Calculated properties

| Compound | Space group | System | Theory | Remark | Result | measured |
|---|---|---|---|---|---|---|
| TiGe2O6 | C222, orthorhombic | - | rigid-ion Morse (force field) | without LO-TO splitting | highest phonon wavenumber at q = 0 (without LO–TO splitting) 1039 cm-1 | - |
| KSnO3 | P4mm | - | DFT-PBE | - | DOS near EF (about ±0.2 eV) 0.985 states/eV per atom | - |
| NbMo3O8 | C222, orthorhombic | - | DFT-PBEsol | doubtful: the run may have ended in a false, metastable or unconverged electronic or spin state | magnetic moment 0.3 μB per atom | - |
| Ge2SbInS5 | P3m1, trigonal | - | r2SCAN+rVV10 | - | modulus of rigidity (Hill average) 18.78 GPa; Young's modulus (Voigt–Reuss–Hill average) 48.50 GPa; C11 93.58 GPa; C12 48.39 GPa; C13 25.17 GPa; C33 32.02 GPa | - |
| B2 MgSc | Pm-3m | -1% uniaxial strain along [110] | PET-MAD-S 1.6 (machine-learned potential) | - | cell volume per atom 23 Å³/atom | - |
| TlAlO2 | Fd-3m | - | DFT-PBEsol | - | computed minimum direct band gap 2.412 eV | - |
| MoReS2Te2 | Imm2 | +1% biaxial strain in the (001) plane | DFT-PBEsol | - | cell volume per atom 21 Å³/atom | - |
| 2H-gallium(III) phosphide | - | - | RPBE | - | Debye temperature from elastic constants 415.6 K | GaP (sphalerite, F-43m): Debye temperature 446 K |
| tantalum ditelluride | - | 2D sheet | DFT-PBEsol | - | WF 4.5 eV | - |
| corundum vanadium(III) oxide | R-3c, rhombohedral | [0001], [1-100] shear strain component = +1.5% | DFT (LDA) | - | magnetic moment 0.4 μB per atom | - |
| AuInSn | Cm, monoclinic | - | MACE-MPA-0 (machine-learned potential) | - | formation enthalpy -0.2 eV atom⁻¹ | - |
| HgSe | P63/mmc | - | DFT-HSE06 | - | computed band gap 0.0 eV | HgSe (F-43m): band gap 0.0 eV (zero-gap material) |
| ordered AlTe0.25Se0.5S0.25 | P3, trigonal | +2% biaxial strain parallel to (0001) | PBE+D3(BJ) | - | strain perpendicular to the (0001) plane -1.053 % | - |
| rock salt zinc(II) oxide | Fm-3m, cubic | - | SevenNet-l3i5 (machine-learned potential) | - | formation enthalpy -1.3 eV atom⁻¹ | ZnO (hexagonal, P63mc): formation enthalpy -350.5 kJ/mol, or -1.816 eV/atom (298 K) |
| ScYAl2O6 | P4/mmm | - | optB88-vdW | - | mh* (harmonic average over directions) 0.709 m_0 | - |
| Mn6RuPtN2 | P4/mmm | - | DFT-PBE | doubtful: it includes the strain energy of another functional's geometry | formation enthalpy -0.4 eV atom⁻¹ | - |
| tantalum phosphide | I4_1md, tetragonal | -1.6% [100] uniaxial strain | DFT-PBEsol | without LO-TO splitting | highest phonon wavenumber at q = 0 (without LO–TO splitting) 411 cm-1 | unstrained TaP (I41md): highest zone-centre phonon 411 cm⁻¹ (single crystal, Raman at room temperature) |
| tungsten(VI) oxide | Pm-3m, cubic | +1.6% biaxial strain parallel to (001) | DFT-r2SCAN | - | ΔE vs. the undeformed cell 14.15 meV atom⁻¹; avg. in-plane stress (+ = tension) 10.27 GPa | - |
| ordered AgTa0.5Nb0.5O3 | R3, rhombohedral | - | DFT-PBE | - | C11 183.3 GPa; C12 112.9 GPa; C13 53.65 GPa; C33 98.30 GPa; C44 -1.71 GPa | - |
| AlB7P8 | Pmm2, orthorhombic | - | r2SCAN+D3(BJ) | - | lattice parameter a 3.271 Å; unit cell dimension b 14.56 Å; cell parameter along the c axis 5.754 Å; volumetric mass density 2.123 g/cc; mean nearest-neighbor separation 1.880 Å; shortest center-to-vertex distance in the B coordination polyhedron 1.731 Å | - |
| MnCoB2 | I-4m2, tetragonal | - | DFT-r2SCAN | - | magnetic moment 0.6 μB per atom | Co0.5Mn0.5B (alloy, Pnma): saturation moment per atom 0.4245 μB (VSM) |
| MnNiSi | Pnma | - | DFT-PBEsol | - | magnetic moment 0.9 μB per atom | saturation moment per atom 0.773 μB (300 K, at 20 kOe) |
| ZrMoO4 | P2_1, monoclinic | - | DFT-PBE | doubtful: it includes the strain energy of another functional's geometry | formation enthalpy -2.5 eV atom⁻¹ | - |
| Sn2CSi5 | Cmm2, orthorhombic | -2% [100] uniaxial strain | WC | - | cell volume per atom 20 Å³/atom | - |